DFT results

r²SCAN+rVV10 predicts that Sc3Ni2Ir (space group P4/mmm) has a volume of 16 Å3/atom.
HSE06+D3 predicts that Cu2ZnGeTe2S2 (space group C2) has a volume of 22 Å3/atom.
r2SCAN gives CuGa3As2Se2 (space group P-4m2) a volume of 22 Å3/atom.
r²SCAN+rVV10 predicts that Al5Se8 (space group F-43m) has a volume of 22 Å3/atom.
r²SCAN+rVV10 predicts that ordered AlSb0.5As0.5 (space group P-4m2) has a volume of 26 Å3/atom.
r2SCAN predicts that NdAlGe (space group I4_1md) has a volume of 22 Å3/atom.
r2SCAN predicts that La2MgSnO6 (space group P21/c) has a volume of 13 Å3/atom.
r2SCAN gives Cu2MgSiSeS3 (space group Pmn21) a volume of 19 Å3/atom.
r2SCAN gives Sr2Pd6Ge (space group C2/m) a volume of 19 Å3/atom.
r²SCAN+U gives monoclinic V2O3 a volume of 10 Å3/atom. As measured, it has a volume of 10.01 Å³/atom (diffraction).
r²SCAN+rVV10 predicts that BaAg2MnV2O8 (space group P-3) has a volume of 14 Å3/atom. Measurements on it find a volume of 13.95 Å³/atom (diffraction).
r²SCAN+rVV10 predicts that Pm2MgSe4 (space group Fd-3m) has a volume of 29 Å3/atom.
r²SCAN+rVV10 gives AgC6F5 (space group P-1) a volume of 13 Å3/atom. Experimentally, AgC6F5 (Cmcm) has a volume of 13.15 Å³/atom (173 K, diffraction).
r2SCAN gives cation-ordered orthorhombic ZnTiN2 a volume of 12 Å3/atom.
r2SCAN predicts that Bi3InO6 (space group R-3) has a volume of 17 Å3/atom.
r2SCAN predicts that Ti6AlSb (space group Pm-3) has a volume of 18 Å3/atom.
r²SCAN0 gives Ba15TmHf16O48 (space group Cm) a volume of 14 Å3/atom.
PBEsol gives SrW4O12 (space group Im-3m) a volume of 13 Å3/atom.
r2SCAN predicts that ZnAlPS (space group Pca2_1) has a volume of 20 Å3/atom.
PBEsol gives Hg8Cd7PdO16 (space group C2/m) a volume of 16 Å3/atom.
r2SCAN predicts that Mg2Pt3Si (space group R-3m) has a volume of 16 Å3/atom.
optB86b-vdW predicts that monoclinic GeAs has a volume of 23 Å3/atom.
r²SCAN+U gives V4Mo2O13 (space group C2/m) a volume of 12 Å3/atom.
r2SCAN predicts that Sc3Zn3O (space group Fd-3m) has a volume of 15 Å3/atom.